Simulation summary

According to HSE, Be2SnPbBi4 (space group I-4) (on the lattice of Be2SnPbSb4) has a density of states within about 0.2 eV of the Fermi energy of 0.054 states/eV per atom.
According to PET-OMat-S (machine-learned potential), tetragonal W$_2$CoPt$_9$ (space group No. 123) has a lowest ω$_{opt}$(Γ) (< 0 if imaginary) of 57.72 cm⁻¹.
At the GGA-PBEsol level, CoCu3 (space group Cmcm) (spins 90° spiral) shows a total magnetic moment per atom of 0.0 μ_B/atom.
According to DD-PBE0, tetragonal LiYO$_2$ (space group No. 129) has a calculated smallest valence-to-conduction band gap at the same k-point of 3.683 eV.
According to HSE, Tl2Cu2ZrSe4 (space group C2/m) (-1% biaxial strain in the (001) plane) has a calculated band-gap energy of 0.9 eV.
According to B3LYP, triclinic C$_{14}$H$_{16}$Ag$_2$N$_6$O$_8$ (space group No. 2) has a calculated band-gap energy of 4.5 eV.
According to GGA-PBEsol, infinite-layer YNiO$_2$ has a mean atomic volume of 11 Å³ per atom.
At the HSE level, WV3C2N2 (space group P-6m2) shows a largest atomic spin magnetic moment of 1.328 μ_B.
According to GFN1-xTB (tight binding), Pb3MgSe4 (space group I4/mmm) has a lowest ω$_{opt}$(Γ) (< 0 if imaginary) of 30.84 cm⁻¹.
According to r²SCAN, CoAgInSb (space group Pmn21) (on the lattice of CoNiInSb) has a density of states within about 0.2 eV of the Fermi energy of 0.416 states/eV per atom.
At the HSE level, Au2GaSn2 (space group Cmc21) (+2.4% uniaxial strain along [010], other dimensions held) shows a density of states within about 0.2 eV of the Fermi energy of 0.219 states/eV per atom, a strain energy per atom of 4.759 meV per atom and a uniaxial stress (+ tensile, − compressive) of 2.565 GPa.
At the r²SCAN+rVV10 level, monoclinic C$_{10}$H$_2$Br$_2$O$_2$S$_2$ (space group No. 15) shows a calculated band-gap energy of 1.0 eV.
At the HISS level, tetragonal Pt$_4$Ni$_3$Sn (space group No. 139) (no spin) shows a calculated band-gap energy of 0.0 eV.
According to GGA-PBEsol, vacancy-ordered double perovskite Rb2PtCl6 (space group Fm-3m) (+1% biaxial strain in the (001) plane) (remark: without LO-TO splitting) has a highest phonon wavenumber at q = 0 (without LO–TO splitting) of 338 cm⁻¹.
At the GGA-PBEsol level, tetragonal NaAlSe$_2$ (space group No. 122) shows a calculated density of 3.340 g/cc, a mean nearest-neighbour distance of 2.517 Å, a lattice parameter a of 6.642 Å, a c lattice constant of 9.372 Å and an average of the 4 shortest interatomic distances from the Na site of 2.893 Å.
At the Stillinger-Weber (force field) level, rhombohedral ordered Cd$_{0.8}$Zn$_{0.2}$Se$_{0.2}$Te$_{0.8}$ (space group No. 160) shows an arithmetic mean of the Voigt and Reuss shear moduli of 21.68 GPa, an E$_{Hill}$ of 56.38 GPa, a C11 of 80.63 GPa, a C12 of 33.38 GPa, a C13 of 29.30 GPa and a C33 of 78.34 GPa.
At the GGA-PBEsol level, tetragonal LaAg$_2$InO$_2$Se$_2$ (space group No. 99) shows an enthalpy of formation of -1.3 eV atom⁻¹.
According to mTASK, wurtzite CdTe (space group No. 186) (+1.2% shear strain between [11-20] and [1-100]) has a conduction-band effective mass of 0.13 m₀. Measurements on unstrained CdTe (F-43m) find an electron mass of 0.11 m_e (density-of-states).
According to HSE, cubic Cs$_3$InBr$_6$ (space group No. 225) has a calculated band-gap energy of 4.0 eV.
According to GGA-PBEsol, trigonal AgAlS$_2$ (space group No. 156) (+1% uniaxial strain along [11-20], other dimensions held) has a calculated smallest valence-to-conduction band gap at the same k-point of 1.863 eV. Experimentally, unstrained AgAlS2 (I-42d) has a band gap of 3.19 eV (single crystal, 300 K, thermoreflectance).
At the r²SCAN level, SrCu3Ge4O12 (space group Im-3) (-1% biaxial strain in the (001) plane) shows a calculated density of 6.658 g/cc, a mean nearest-neighbour distance of 1.946 Å, a d$_{min}$(Sr–first shell) of 2.571 Å, a maximum first-shell bond length around strontium of 2.593 Å and an ε$_⊥$ (normal to the (001) plane) of 0.668 %.
At the PBEsol+D3(BJ) level, tetragonal Hg$_2$Zn$_5$S$_7$ (space group No. 119) (-2% biaxial strain in the (001) plane) shows a calculated band-gap energy of 0.9 eV.
According to vdW-DF3-opt2, tetragonal Sr$_2$RhCoSi$_2$ (space group No. 115) has a mean atomic volume of 23 Å³ per atom.
According to HSE12, tetragonal Co$_5$PtCu (space group No. 107) (+2.25% shear strain between [110] and [001]) (remark: doubtful: the cells may be in different spin or electronic states, so their differences needn't come from the stated change) has a total magnetic moment per atom of 1.4 μ_B/atom.